Simulation summary

Compound  Space group  System  Functional  Remark  Result  measured
tetragonal K$_{2}$CaCdSb$_{2}$  P$\bar{4}$m2  -  HSE06  -  unit-cell parameter a 4.996 angstrom; cell parameter along the c axis 8.422 angstrom; density ρ 3.746 g/cm3; mean nearest-neighbor separation 3.262 angstrom; average bond length from Sb to its 4 closest atoms 3.064 angstrom  -
orthorhombic Bi$_{4}$Se$_{3}$O$_{4}$  Amm2  -  r²SCAN  -  unit-cell parameter a 8.379 angstrom; length of lattice vector b 3.922 angstrom; cell parameter along the c axis 13.28 angstrom; density ρ 8.648 g/cm3; mean nearest-neighbor separation 2.410 angstrom  -
Sb2SSeTe  P21/m, monoclinic  -  r2SCAN+D3(BJ)  -  unit-cell parameter a 7.105 angstrom; length of lattice vector b 4.073 angstrom; cell parameter along the c axis 10.33 angstrom; density ρ 5.539 g/cm3; mean nearest-neighbor separation 2.712 angstrom; angle between the a and c axes of the conventional cell 104.7 deg  -
cubic YPd$_{2}$Sn  Fm$\bar{3}$m  at 10 GPa  r²SCAN  -  unit-cell parameter a 6.595 angstrom; density ρ 9.735 g/cm3; mean nearest-neighbor separation 2.856 angstrom; shortest Pd nearest-neighbour distance 2.856 angstrom; maximum first-shell Pd–neighbour separation r$_{max}$ 2.856 angstrom; relative volume change -6.805 %  YPd2Sn (Fm-3m) at ambient pressure: a = 6.716 Å (polycrystal, powder X-ray diffraction)
monoclinic Sr$_{2}$CrNbO$_{6}$  C2/m  at 4 GPa  HSE06  not the ground state  unit-cell parameter a 9.559 angstrom; length of lattice vector b 5.517 angstrom; cell parameter along the c axis 5.539 angstrom; density ρ 5.803 g/cm3; mean nearest-neighbor separation 2.080 angstrom; shortest O nearest-neighbour distance 1.959 angstrom  -
rhombohedral YScSb$_{2}$  R$\bar{3}$m  -  r²SCAN  -  unit-cell parameter a 4.281 angstrom; cell parameter along the c axis 20.94 angstrom; density ρ 5.656 g/cm3; mean nearest-neighbor separation 2.997 angstrom  -
orthorhombic ordered In$_{0.8}$Al$_{0.2}$P$_{0.8}$Sb$_{0.2}$  Imm2  -  HSE06  -  unit-cell parameter a 4.197 angstrom; length of lattice vector b 4.198 angstrom; cell parameter along the c axis 29.70 angstrom; density ρ 4.645 g/cm3; mean nearest-neighbor separation 2.542 angstrom; shortest P nearest-neighbour distance 2.430 angstrom  -
rhombohedral Nb$_{3}$WO$_{6}$  R3  -  r²SCAN  -  unit-cell parameter a 4.856 angstrom; cell parameter along the c axis 16.58 angstrom; density ρ 8.216 g/cm3; mean nearest-neighbor separation 2.095 angstrom; average bond length from Nb to its 6 closest atoms 2.134 angstrom  -